First-principles data

- Al2NP in No. 156: PET-OMat-S (machine-learned potential) mean atomic volume 15 Å³/atom
- Hg4ZnS5 in R3m: PET-MAD-S 1.6 (machine-learned potential) mean atomic volume 25 Å³/atom
- fluorite-type PtGa2 in Fm-3m: PET-MAD-S 1.6 (machine-learned potential) mean atomic volume 18 Å³/atom; vs experimental value: volume = 17.21 Å³/atom (diffraction)
- KZnBi in No. 129: MACE-MPA-0 (machine-learned potential) mean atomic volume 32 Å³/atom
- ordered Zn0.75Cd0.25Te in No. 221: PBEsol mean atomic volume 24 Å³/atom
- Cd2TiSnO6 in No. 146: MACE-MPA-0 (machine-learned potential) mean atomic volume 13 Å³/atom
- HgSnN2 in No. 156: PET-OMat-S (machine-learned potential) mean atomic volume 17 Å³/atom
- YNi2B2C in Fmmm: SevenNet-0 (machine-learned potential) mean atomic volume 11 Å³/atom